| Formula | Space group | System | Theory | Remark | Result | observed |
|---|---|---|---|---|---|---|
| Ba2LaCu2TlO7 | Pmm2 | - | PBE | doubtful | density of states within about 0.4 eV of the Fermi level 0.187 states/eV per atom | - |
| YCo4B | P6/mmm | no spin | PBE | - | lattice constant a 4.948 Å; lattice constant c 6.871 Å; density 7.648 g/cm³; mean distance to the nearest neighbour 2.253 Å | YCo4B (P6/mmm): a = 5.02, c = 6.893 Å (diffraction) |